DFT results

SevenNet-l3i5 (machine-learned potential) predicts that Hf3Zr3TiN7 (space group I4mm, #107) has a bulk modulus of 253 GPa.
PET-OMat-S (machine-learned potential) predicts that LaScAl2 (space group P4/mmm) has a bulk modulus of 61 GPa.
PET-OMat-S (machine-learned potential) gives Cu6Pd2Sn3 (space group C2/m, #12) a bulk modulus of 109 GPa.
BEEF-vdW gives YAgS2 (space group P-421m, #113) a bulk modulus of 62 GPa.
HSE06+D3 predicts that InSiS3 (space group P-31m, #162) has a bulk modulus of 29 GPa.
HSE06 gives NbIr2Rh (space group P4/mmm, #123) a bulk modulus of 334 GPa.
SevenNet-l3i5 (machine-learned potential) gives ZrGe3O8 (space group P2, #3) a bulk modulus of 199 GPa.
HSE06 gives Y2SnS (space group I41/amd, #141) a bulk modulus of 69 GPa.
PET-OMat-S (machine-learned potential) predicts that Zr2Sn (space group I4/mcm, #140) has a bulk modulus of 107 GPa.
PBEsol gives Y3Sc2 (space group R-3m, #166) a bulk modulus of 45 GPa.
r2SCAN gives cubic antiperovskite Sr3SnO a bulk modulus of 49 GPa.
PBEsol predicts that Ba2VS4 (space group I4/mmm, #139) has a bulk modulus of 66 GPa.
r2SCAN gives Lu2SeS (space group P4/mmm) a bulk modulus of 101 GPa.
SevenNet-l3i5 (machine-learned potential) predicts that Na2Li2SrP2 (space group R-3m, #166) has a bulk modulus of 34 GPa.
PET-OMAD-S (machine-learned potential) gives W3NbMo2Pt2 (space group I212121) a bulk modulus of 263 GPa.
PBEsol predicts that In5NP3As (space group Cm, #8) has a bulk modulus of 71 GPa.
SevenNet-0 (machine-learned potential) predicts that PuPd2 (space group Fd-3m, #227) has a bulk modulus of 86 GPa.
SevenNet-l3i5 (machine-learned potential) predicts that CdHgZn3Se5 (space group Imm2, #44) has a bulk modulus of 50 GPa.
PBEsol predicts that SrRuPF (space group P4/nmm, #129) has a bulk modulus of 92 GPa.
PBEsol predicts that In4TeS3 (space group Pm, #6) has a bulk modulus of 33 GPa.
LDA gives HfUN2 (space group P4/mmm, #123) a bulk modulus of 281 GPa.
PBEsol predicts that SrMg2PtIn (space group I4mm) has a bulk modulus of 50 GPa.
GFN1-xTB (tight binding) predicts that InAl2P2As (space group Imm2, #44) has a bulk modulus of 68 GPa.
SevenNet-l3i5+D3(BJ) (machine-learned potential) predicts that SrSiO3 (space group R-3m, #166) has a bulk modulus of 129 GPa. Experiment gives SrSiO3 (Pm-3m) a bulk modulus of 211 GPa (diamond-anvil cell P-V data).